{"formula": "Al2SeSCl2", "sg": "Pm", "case": "-1.2% uniaxial strain along [010]", "xc": "PET-OMAD-S+D3(BJ) (machine-learned potential)", "volume per atom [Å³/atom]": 23.1}
{"formula": "BeTe", "sg": "F-43m", "case": "+1.6% biaxial strain in the (111) plane", "xc": "r2SCAN meta-GGA", "volume per atom [Å³/atom]": 23.2}
{"formula": "Cs4CdZnSn2", "sg": "C2/m", "xc": "DFT (PBEsol)", "volume per atom [Å³/atom]": 42.9}
{"formula": "Au2SnSb", "sg": "Fd-3m", "xc": "r2SCAN meta-GGA", "volume per atom [Å³/atom]": 23.1}
{"formula": "LaRhP", "sg": "I41md", "xc": "PET-OMat-S (machine-learned potential)", "volume per atom [Å³/atom]": 20.7}
{"formula": "Ga7AlTe2Se6", "sg": "P3m1", "case": "at 6 GPa", "xc": "r2SCAN+D3(BJ)", "volume per atom [Å³/atom]": 22.8}
{"formula": "Y2Sc2InN5", "sg": "Imm2", "xc": "r2SCAN meta-GGA", "volume per atom [Å³/atom]": 13.0}
{"formula": "Zr2TiSn2Se10", "sg": "P3m1", "xc": "PET-MAD-S 1.6+D3(BJ) (machine-learned potential)", "volume per atom [Å³/atom]": 25.0}
{"formula": "FeCu3C6N6", "sg": "P-31m", "xc": "DFT (PBEsol)", "remark": "doubtful", "volume per atom [Å³/atom]": 16.1}
{"formula": "Y3HfN4", "sg": "Cmmm", "xc": "r2SCAN meta-GGA", "volume per atom [Å³/atom]": 13.7}
{"formula": "Hg4ZnSe4Te", "sg": "Imm2", "xc": "DFT (PBEsol)", "volume per atom [Å³/atom]": 28.7}
{"formula": "LiAg2TaSe4", "sg": "P222", "xc": "r2SCAN meta-GGA", "volume per atom [Å³/atom]": 26.2}
{"formula": "AgCu4CoSn2", "sg": "Pmm2", "case": "-1% biaxial strain in the (010) plane", "xc": "SevenNet-l3i5 (machine-learned potential)", "volume per atom [Å³/atom]": 14.8}
{"formula": "ScIr2Cd", "sg": "Fm-3m", "xc": "HSE06 hybrid DFT", "volume per atom [Å³/atom]": 16.5}
{"formula": "IrIn2", "sg": "Fddd", "case": "-1.5% axial strain in the [100] direction", "xc": "MACE-MPA-0 (machine-learned potential)", "volume per atom [Å³/atom]": 20.4}
{"formula": "Co2PtNi3", "sg": "P3m1", "case": "-2.4% equibiaxial strain in (0001)", "xc": "WC", "volume per atom [Å³/atom]": 11.2}
{"formula": "CuZn2AlTe4", "sg": "Fmm2", "xc": "SevenNet-0 (machine-learned potential)", "volume per atom [Å³/atom]": 28.7}
{"formula": "BiSb", "sg": "R3m", "xc": "r2SCAN meta-GGA", "volume per atom [Å³/atom]": 34.2}
{"formula": "AlB4N3P2", "sg": "Fmm2", "xc": "GFN1-xTB (tight binding)", "volume per atom [Å³/atom]": 13.6}
{"formula": "CSe", "sg": "Pnma", "case": "at 0.5 GPa", "xc": "HSE06+D3", "volume per atom [Å³/atom]": 29.0}
{"formula": "VRuFeIn", "sg": "F-43m", "xc": "HSE12s", "volume per atom [Å³/atom]": 13.9}
{"formula": "Pb4Ga4GeS12", "sg": "P-421c", "xc": "PET-OMAD-S (machine-learned potential)", "volume per atom [Å³/atom]": 23.0, "measured": "volume 23.43 Å³/atom (293 K, diffraction)"}
{"formula": "Cs2AgAuS2", "sg": "P-6m2", "xc": "r2SCAN meta-GGA", "volume per atom [Å³/atom]": 29.4}
{"formula": "Ru5NiSi6", "sg": "C2/m", "case": "-1% axial strain in the [010] direction", "xc": "DFT (PBEsol)", "volume per atom [Å³/atom]": 12.2}